Task: estimate the HSE12s result for Au2Nb (Cmmm).
Answer: average volume per atom 17.1 Å³/atom
Measurements on Au2Nb (P6/mmm) find a volume of 16.69 Å³/atom (diffraction).